AlB2-type YB2 (P6/mmm); optB86b-vdW; lattice parameter a: 3.289 angstrom; c: 3.849 angstrom; vs expt.: a = 3.3 Å (AlB2 type)
zinc-blende BP (F-43m); revPBE; lattice parameter a: 4.569 angstrom; vs expt.: a = 4.52 Å (zincblende)
wurtzite-derived N₃PZn₂; PBE0; lattice parameter a: 9.351 angstrom; cell parameter along the b axis: 5.458 angstrom; c: 4.923 angstrom; vs expt.: a = 9.378, b = 5.477, c = 4.924 Å (powder X-ray diffraction, on the paper's own axes)
post-perovskite CaO₃Pt; AM05; lattice parameter a: 3.142 angstrom; cell parameter along the b axis: 9.839 angstrom; c: 7.328 angstrom; vs expt.: a = 3.126, b = 9.92, c = 7.351 Å (diffraction, on the paper's own axes)
spinel CdCr₂S₄ (No. 227); r²SCAN+D4; lattice parameter a: 10.242 angstrom; vs expt.: a = 10.217 Å (diffraction)
beta-P₄Ru (No. 2); revPBE+D3; lattice parameter a: 4.660 angstrom; cell parameter along the b axis: 7.076 angstrom; c: 7.444 angstrom; interaxial angle alpha: 111.16 deg; β angle: 90.35 deg; γ: 100.47 deg; vs expt.: a = 4.713 Å (diffraction, on the paper's own axes)
CsTe₃TmZn (No. 63); PBE; lattice parameter a: 4.405 angstrom; cell parameter along the b axis: 17.342 angstrom; c: 11.640 angstrom; vs expt.: a = 4.347, b = 16.712, c = 11.516 Å (153 K, diffraction, on the paper's own axes)
KO₁₀V₄ (No. 63); r²SCAN+D3; lattice parameter a: 3.640 angstrom; cell parameter along the b axis: 11.457 angstrom; c: 18.723 angstrom; vs expt.: a = 3.678, b = 11.612, c = 18.633 Å (diffraction, on the paper's own axes)